Computed values

Q: What does DFT-r2SCAN give for V3Rh5 in Amm2?
A: The volume is 13 Å³/atom.

Task: estimate the DFT-HSE06 result for zirconium ruthenium germanide (ZrRu2Ge2) in I4/mmm.
Answer: volume 16 Å³/atom

Q: What does SevenNet-0 (machine-learned potential) give for Ag4Ga4Se3S5 in P1?
A: The volume is 24 Å³/atom.

Task: estimate the SevenNet-0 (machine-learned potential) result for Mg3Cd3SSe5 in Cm.
Answer: volume 28 Å³/atom

Q: What does DFT-r2SCAN give for zirconium platinum germanide (Zr2PtGe2) in P4/mbm?
A: The volume is 18 Å³/atom.

Task: estimate the DFT-PBEsol result for intermetallic Co2Ni3Cu2Al7 in Amm2.
Answer: volume 12 Å³/atom

Task: estimate the PET-OMat-S (machine-learned potential) result for intermetallic Co3CuAl2 in P4mm.
Answer: volume 12 Å³/atom

Task: estimate the PET-MAD-S 1.6 (machine-learned potential) result for intermetallic Nb3W2Mo2 in Fmmm.
Answer: volume 17 Å³/atom

Task: estimate the PET-OMat-S (machine-learned potential) result for intermetallic CaNiIn4 in Cmcm.
Answer: volume 23 Å³/atom
Measurements on it find a volume of 22.13 Å³/atom (diffraction).

Q: What does r2SCAN+SOC give for Pt3Ge in I4/mcm?
A: The volume is 15 Å³/atom.

Q: What does DFT-r2SCAN give for intermetallic HfZrNb2Sn2 in Fmm2?
A: The volume is 21 Å³/atom.

Q: What does PET-OMAD-S (machine-learned potential) give for Ca4GeTe3S2 in P1?
A: The volume is 27 Å³/atom.

Task: estimate the DFT-PBEsol result for intermetallic HfZr2 in Cmcm.
Answer: volume 22 Å³/atom

Q: What does DFT-r2SCAN give for CoIrGeSi3 in Cm?
A: The volume is 14 Å³/atom.

Q: What does SevenNet-0 (machine-learned potential) give for intermetallic Pd10CdNi in C2/m?
A: The volume is 16 Å³/atom.

Task: estimate the DFT-PBEsol result for intermetallic Co5NiAl2 in Amm2.
Answer: volume 11 Å³/atom

Task: estimate the DFT-HSE06 result for beryllium mercury sulfide (BeHg3S4) in P-43m.
Answer: volume 22 Å³/atom

Task: estimate the PBEsol+SOC result for Ti2TaNbRu2Al10 in I4/mmm.
Answer: volume 15 Å³/atom

Task: estimate the DFT-PBEsol result for Ag2BaFeV2O8 in P-3m1.
Answer: volume 13 Å³/atom

Task: estimate the r2SCAN+rVV10 result for sodium lithium platinum oxide (Na2Li2PtO4) in Cm.
Answer: volume 12 Å³/atom

Task: estimate the MEAM (force field) result for intermetallic PdNi3 in P4/mmm.
Answer: volume 12 Å³/atom

Q: What does PET-OMat-S (machine-learned potential) give for iron cobalt boride (FeCo5B2) in P2_1?
A: The volume is 9 Å³/atom.

Task: estimate the r2SCAN+rVV10 result for Mn3PtNi4 in Cmmm.
Answer: volume 12 Å³/atom

Task: estimate the rVV10 result for PdNb2Se3S3 in Cm.
Answer: volume 21 Å³/atom

Task: estimate the DFT-r2SCAN result for SrPbBaBN3 in I4/mmm.
Answer: volume 19 Å³/atom

Q: What does r2SCAN+D3(BJ)-ATM+SOC give for intermetallic TaRh2 in Cmcm?
A: The volume is 15 Å³/atom.

Task: estimate the SevenNet-l3i5 (machine-learned potential) result for mercury zinc sulfide (Hg2Zn3S5) in Cm.
Answer: volume 23 Å³/atom

Task: estimate the DFT-r2SCAN result for BaTeS2 in P4mm.
Answer: volume 29 Å³/atom

Q: What does optB88-vdW give for intermetallic SrMg6AlIn in P4mm?
A: The volume is 25 Å³/atom.

Task: estimate the EAM (force field) result for NiAgCu2 in I4/mmm.
Answer: volume 13 Å³/atom

Q: What does r2SCAN+D3(BJ)-ATM give for indium vanadium oxide (In2VO5) in Cmcm?
A: The volume is 13 Å³/atom.
In experiments on In2VO5 (Pnma), the volume is 11.62 Å³/atom (diffraction).

Task: estimate the DFT-PBEsol result for intermetallic Tl16AlGa in C2/m.
Answer: volume 28 Å³/atom